| formula | symmetry | method | calculated band gap [eV] | measured |
|---|---|---|---|---|
| cubic SrTiO3 | Pm-3m | PW91 | 1.8 | band gap 3.22 eV (ellipsometry) |